{"compound": "cubic Ca₃CSe", "space_group": "Pm-3m", "method": "DFT-PBEsol", "lowest zone-center optical phonon frequency (negative if imaginary) [cm⁻¹]": -38.18}
{"compound": "cubic scandium manganese sulfide Sc₂MnS₄", "space_group": "Fd-3m", "system": "+0.8% uniaxial strain along [001]", "method": "DFT-PBE", "mass density [g/cc]": 3.037, "average nearest-neighbor distance [Å]": 2.459, "min. Sc–1NN distance [Å]": 2.588, "longest Sc bond length in the first coordination shell [Å]": 2.595, "average transverse strain [%]": -0.288, "observed": "unstrained Sc2MnS4 (spinel, Fd-3m): density 3.03 g/cm³ (X-ray density, X-ray diffraction)"}
{"compound": "In5Sn", "space_group": "C2/m", "system": "+1.5% biaxial strain in the (010) plane", "method": "DFT-PBE", "DOS within ~0.2 eV of EF [states/eV per atom]": 0.501, "elastic strain energy [meV/atom]": 0.819, "average in-plane stress (σxx + σyy)/2 (tensile > 0) [GPa]": 0.223}
{"compound": "orthorhombic NbW₂Mo intermetallic", "space_group": "Pmmm", "system": "-1.5% biaxial strain in the (001) plane, other dimensions held", "method": "PW91", "DOS within ~0.2 eV of EF [states/eV per atom]": 0.434, "average electron speed at the Fermi level [10⁵ m/s]": 7.607}
{"compound": "monoclinic ordered PtGe₀.₂₅Si₀.₇₅", "space_group": "Pm", "system": "+2.4% biaxial strain in the (100) plane, other dimensions held", "method": "DFT (LDA)", "DOS within ~0.2 eV of EF [states/eV per atom]": 0.279}
{"compound": "cubic zinc manganese silicide Zn₂MnSi", "space_group": "Fm-3m", "system": "at 12 GPa", "method": "DFT (LDA)", "calculated energy gap [eV]": 0.00}
{"compound": "GaAl2N3", "space_group": "Pm", "system": "+1% uniaxial strain along [010], other dimensions held", "method": "HSE06@PBE", "calculated minimum direct band gap [eV]": 4.238, "observed": "GaAl2N3 (alloy, P63mc): band gap 4.87 eV (film, optical transmittance and reflectance)"}
{"compound": "HP3-SiS₂", "method": "GW (G₀W₀@PBE)", "calculated minimum direct band gap [eV]": 4.084}
{"compound": "Al2Sc4InGaN8", "space_group": "Cmmm", "method": "DFT-PBEsol", "conduction-band effective mass [mₑ]": 0.26}
{"compound": "Pb3Ti2SnO9", "space_group": "Pm", "method": "mBJ", "calculated energy gap [eV]": 2.82}
{"compound": "L12 CoNi₃", "space_group": "Pm-3m", "method": "DFT-PBEsol", "mass density [g/cc]": 9.401, "average nearest-neighbor distance [Å]": 2.448, "unit-cell edge length a [Å]": 3.463, "closest interatomic contact involving nickel [Å]": 2.448}
{"compound": "orthorhombic TiTaAl₆ intermetallic", "space_group": "Cmmm", "system": "+1.5% biaxial strain in the (001) plane", "method": "DFT (LDA)", "unit-cell edge length a [Å]": 5.435, "cell length b [Å]": 8.615, "lattice constant c [Å]": 5.338, "mass density [g/cc]": 5.192, "average nearest-neighbor distance [Å]": 2.664, "min. Ta–1NN distance [Å]": 2.669}
{"compound": "tetragonal Bi₂O₂S", "space_group": "I4/mmm", "method": "DFT-PBEsol", "single-crystal elastic constant C33 [GPa]": 149.0, "single-crystal elastic constant C44 [GPa]": 4.89}
{"compound": "tetragonal Cd₃S₂Se", "space_group": "I-4m2", "method": "PBE+D3(BJ)", "bulk modulus B [GPa]": 56}
{"compound": "rhombohedral ordered AlAs₀.₅Sb₀.₅", "space_group": "R3m", "system": "+1.5% biaxial strain in the (0001) plane", "method": "MACE-MPA-0 (machine-learned potential)", "elastic strain energy [meV/atom]": 4.188, "average in-plane stress (σxx + σyy)/2 (tensile > 0) [GPa]": 1.657}
{"compound": "orthorhombic ordered Cd₀.₂₅Mg₀.₅Zn₀.₂₅O", "space_group": "Amm2", "system": "-2.4% biaxial strain in the (001) plane", "method": "DFT-PBEsol", "elastic strain energy [meV/atom]": 9.040, "average in-plane stress (σxx + σyy)/2 (tensile > 0) [GPa]": -4.451}